compound	symmetry	system	functional	remark	result	lab value
tetragonal Ca1 Ge1 Pt1 Si2	No. 107	Pb atom occupying a Ge lattice site (Pb_Ge), 1 of 9 replaced	vdW-DF3-opt2	doubtful: it includes the strain energy of another functional's geometry	substitution energy 1.24 eV	-
ScMnRh2	Fm-3m	-	r2SCAN meta-GGA	-	elastic Debye temperature 390.0 K	-
rhombohedral Ba4 Hf1 O12 Ru1 Sn2	No. 166	-	DFT (PBEsol)	-	magnetic moment 0.10 μB per atom	-
orthorhombic Pd4Ag intermetallic	No. 71	(010)-oriented surface, t_film = 7.8 Å	r2SCAN meta-GGA	-	surface energy 1.59 J/m²	-
trigonal Zr6AuBi2 intermetallic	No. 157	neutral H at an interstitial site (H_i), 27-atom supercell	DFT (PBEsol)	-	density of states within about 0.4 eV of the Fermi level 0.691 states/eV per atom	-
orthorhombic LaPt3Al2 intermetallic	No. 63	-	r2SCAN meta-GGA	-	formation energy -1.16 eV per atom	-
tetragonal Ge2 Si1 Sr5	No. 140	neutral missing Ge atom (V_Ge), 32-atom supercell	HSE06 hybrid DFT	-	density of states within about 0.4 eV of the Fermi level 0.258 states/eV per atom	-
rock-salt lithium fluoride	-	-	optB88-vdW	-	volume 8.3 Å³ per atom	volume 8.17 Å³/atom (diffraction)
orthorhombic zirconium nickel silicide (ZrNiSi)	No. 62	neutral Zr antisite on the Ni site (Zr_Ni), 24-atom supercell	r²SCAN+rVV10	-	density of states within about 0.4 eV of the Fermi level 0.527 states/eV per atom	-
cubic TiPd2In intermetallic	No. 225	(110)-oriented surface, t_film = 9.0 Å	MS-B86bl	-	density of states within about 0.2 eV of the Fermi level 0.825 states/eV per atom	-
hexagonal NbV2 intermetallic	No. 194	-	r2SCAN meta-GGA	-	lattice constant a 5.093 Å; lattice constant c 8.051 Å	-
half-Heusler CaAuBi	-	-	HSE06 hybrid DFT	-	density of states within about 0.2 eV of the Fermi level 0.064 states/eV per atom	-
orthorhombic strontium nickel arsenide (SrNiAs2)	No. 63	-	PBEsol+DMFT	-	largest lasting moment of a d shell in the paramagnet 0.061 μB; largest instantaneous moment of a d shell 0.981 μB; mass enhancement of the quasiparticles 1.167	-
triclinic Ca3Cu8Ga3 intermetallic	No. 2	neutral Cu antisite on the Ca site (Cu_Ca) (15-fold site), 28-atom supercell, referenced to the pure elements	MS-PBEl	doubtful: it includes the strain energy of another functional's geometry	formation energy 1.28 eV	-
tetragonal titanium tantalum niobium carbide (Ti2TaNbC4)	No. 99	-	r²SCAN-L	-	density of states within about 0.4 eV of the Fermi level 0.281 states/eV per atom	-
tetragonal As1 Ge2 Ni9	No. 123	-	HSE06 hybrid DFT	-	density of states within about 0.4 eV of the Fermi level 0.330 states/eV per atom	-
PbTe2	Pa-3	-	PET-OMat-S (machine-learned potential)	-	formation energy -0.23 eV per atom	-
orthorhombic As1 Ca2 Cd1 Sb1	No. 36	-	HSE06 hybrid DFT	-	median energy of the optical transitions 3.745 eV	-
L12 Fe3Ga	-	Hg atom occupying a Ga lattice site (Hg_Ga), dopant: Hg, 25%	HLE17	-	density of states within about 0.4 eV of the Fermi level 0.665 states/eV per atom; spin polarisation near the Fermi level -57.11 %; net spin moment of the cell 30.54 μB; largest spin moment on one atom 2.643 μB	-
monoclinic zinc cadmium tantalum nitride (Zn3CdTa2N6)	No. 5	-	DFT (PBEsol)	-	bulk modulus 114 GPa	-
tetragonal Y5Zn2Bi intermetallic	No. 140	-	DFT (PBEsol)	-	density of states within about 0.4 eV of the Fermi level 0.958 states/eV per atom	-
ZrInSn	Cmcm	neutral Zr vacancy, 36-atom cell	r²SCAN+SOC	-	density of states within about 0.4 eV of the Fermi level 0.446 states/eV per atom	-
titanite-type CaGe2O5	No. 15	vanadium atom occupying a Ca lattice site, 1 of 4 replaced	AM05+U	-	net spin moment of the cell 3 μB; largest spin moment on one atom 2.751 μB	-
trigonal Ac1 Cu1 O6 Te1 (11-20) surface	No. 149	t_film = 10.4 Å	r2SCAN meta-GGA	-	surface energy 1.28 J/m²	-
Hf5Ru6Sn	Immm	(001) surface, 6.8 Å film	HSE06 hybrid DFT	-	calculated band gap 0.00 eV	-
monoclinic cadmium tin oxide (CdSnO2)	No. 11	In atom occupying a Sn lattice site (In_Sn) (site 1 of 2), 1 of 8 replaced	r²SCAN+D3(BJ)	-	lattice constant a 6.052 Å; lattice constant b 5.641 Å; lattice constant c 7.714 Å; mean distance from the doped site to its 4 nearest neighbours 2.197 Å; change in volume per atom 0.247 %	-
BaCu2Te2	Pnma	(010) surface, 4.4 Å film	DFT (PBEsol)	-	electron affinity 2.71 eV	-
monoclinic magnesium boride (Mg2B)	No. 12	C atom occupying a B lattice site (C_B), 1 of 18 replaced	PET-OMAD-S (machine-learned potential)	-	substitution energy 0.69 eV	-
Hf2 S4 Se2 Zr1	-	isolated sheet	DFT (PBEsol)	-	ionization energy 6.00 eV	-
MgZnSSe	Cm	-	DFT (PBEsol)	-	formation energy -1.01 eV per atom	-
trigonal molybdenum vanadium tin sulfide (Mo2VSnS8)	No. 156	Bi atom occupying a Mo lattice site (Bi_Mo) (site 1 of 2), 1 of 6 replaced	rVV10	doubtful	net spin moment of the cell 2.695 μB	-
GaSb	P42/mnm	neutral Sb vacancy, 32-atom cell, Ga-rich	HSE06 hybrid DFT	doubtful: it includes the strain energy of another functional's geometry	formation energy 2.77 eV	-